Calculated properties

Calculations on Al4PAs2Sb in Pmm2 (+0.8% uniaxial strain along [100]) with PBE+D4 yield a V/N of 23.6 Å³ per atom. Calculations on germanium monosulfide in No. 62 (constrained to the GeSe lattice) with r2SCAN meta-GGA yield an orientationally averaged effective hole mass (harmonic average) of 2.722 m₀. Experiment gives unstrained GeS (orthorhombic layered, Pnma) a hole mass of 2.44 m_e (along c, 77 K, ARPES). With WC, we obtain for MgZn3S2Se2 in No. 156 a calculated smallest direct gap of 1.278 eV. Calculations on Ag2Cu2PF in P4mm (at 5 GPa) with DFT-LDA yield an a of 3.781 Å, a unit-cell edge length c of 5.505 Å, a ρ_calc of 8.286 g/cm^3, a ⟨dNN⟩ of 2.272 Å, a minimum first-shell coordination distance d_min of F of 2.237 Å and a maximum first-shell bond length around fluorine of 2.373 Å.